Within DFT-PBE, Co₂SnWO₇ in Cm is found to have a largest on-site spin moment of 2.542 Bohr magnetons.

Within vdW-DF, KYAg₁₀ in P6/mmm is found to have a density of states N(E) averaged over approximately EF ± 0.4 eV of 0.411 states/eV per atom.

Within DFT-PBE, PtPdGeSi in P21/m (on the lattice of PtNiGeSi) is found to have an avg. NN distance rNN of 2.422 Å and an avg. NN distance at the Pd site (8 neighbors) of 2.572 Å.

Within DFT-PBEsol, Ga₅AlN₆ in P31m ((0001)-plane biaxial strain: +4.5%) is found to have a calculated lowest direct band-gap energy E_dir of 1.647 eV.

monoclinic hafnium dioxide in P2₁/c ((100)-plane biaxial strain: +3%) was studied in DFT-PBEsol, where its direction-averaged hole mass mh (harmonic mean) equals 0.965 m_0.

Within rev-vdW-DF2, BiCoO2S in Pmm2 (remark: not the ground state) is found to have a V/N of 14.9 Å^3/atom.

Cd2SeTe in P3m1 was studied in B3PW91, where its calculated lowest direct band-gap energy E_dir equals 1.161 eV.

Na₂Li₄Cr₂O₇ in C2 was studied in DFT-r2SCAN, where its net magnetization equals 0.27 Bohr magnetons per atom.

Within GFN1-xTB (tight binding), a two-dimensional crystal of tungsten sulfoselenide (WSeS) (+1.5% uniaxial strain along the shortest lattice vector) is found to have a conduction-band effective mass of 0.42 m_0.

Sr3HfRuO7 in I4mm (+1.6% biaxial strain in the (001) plane) was studied in DFT-PBE, where its V/N equals 14.5 Å^3/atom.

Within DFT-r2SCAN, MoZrN₂ in P6₃/mmc (keeping the MoRuN₂ lattice) (remark: doubtful) is found to have a density of states N(E) averaged over approximately EF ± 0.2 eV of 0.303 states/eV per atom.

VTaNbC₃ in P3m1 was studied in PET-OMat-S (machine-learned potential), where its lowest optical phonon frequency at Γ (imaginary shown as negative) equals 104.7 cm-1.

cubic boron nitride ((001)-plane biaxial strain: +1%) was studied in PBE+D4, where its low-frequency dielectric constant equals 7.0. Measurements on unstrained BN (zincblende, F-43m) find a static permittivity of 7.1.

ordered Si₀.₅Ge₀.₅ in C2/c was studied in GFN1-xTB (tight binding), where its energy relative to the Pmma ordering equals -1.892 meV/atom.

V₂Ni₂₁C₆ in Fm3̄m was studied in DFT-PBE, where its net magnetization equals 0.00 Bohr magnetons per atom.

Within DFT-PBEsol, a two-dimensional crystal of SnSb₂Te₄ is found to have a cell length a of 4.279 Å, an avg. NN distance rNN of 3.032 Å, a z_max − z_min of the atomic positions of 11.00 Å, a shortest Sb–neighbor distance in the first coordination shell of 2.974 Å and a d_max from Sb to its first coordination shell of 3.152 Å.

Within revPBE, CoFe in Cmmm is found to have a net magnetization of 2.17 Bohr magnetons per atom. Measurements on CoFe (Pm-3m) find a saturation moment per atom of 2.4 μB (nearly complete atomic order).

Within DFT (LDA), ordered Hf₀.₅Zr₀.₅S₀.₇₅Se₁.₂₅ in P3m1 ((0001)-plane biaxial strain: +1%) is found to have a calculated lowest direct band-gap energy E_dir of 1.009 eV.

24R-silicon carbide was studied in DFT-HSE06, where its calculated lowest direct band-gap energy E_dir equals 3.858 eV. As measured, SiC (3C, F-43m) has a smallest direct gap of 6.0 eV (298 K).

Within PET-OMat-S (machine-learned potential), Ta₂TiVSi₄ in P2/m is found to have a formation enthalpy of -0.14 eV atom⁻¹.

Within DFT-PBEsol, SrCdF₄ in R3̄m (under 4 GPa pressure) is found to have a cell length a of 3.902 Å, a lattice parameter c of 19.01 Å, a density of 5.487 g/cm3, an avg. NN distance rNN of 2.334 Å, a shortest Sr–neighbor distance in the first coordination shell of 2.418 Å and a d_max from Sr to its first coordination shell of 2.464 Å.

VZrS₂Se₂ in P3̄m1 ((0001)-plane biaxial strain: +3%) was studied in DFT (LDA), where its density of states N(E) averaged over approximately EF ± 0.2 eV equals 0.537 states/eV per atom, its spin polarization around the Fermi energy equals 75.97 % and its largest on-site spin moment equals 1.167 Bohr magnetons.

Sr3Ta2SnO9 in P4/mmm was studied in MACE-MPA-0 (machine-learned potential), where its bulk elastic modulus equals 140 GPa.

elpasolite Cs2LiYCl6 in Fm-3m was studied in optB88-vdW, where its calculated VBM–CBM gap equals 4.88 eV. Experiment gives it a band gap of 7.5 eV (estimate from optical spectroscopy).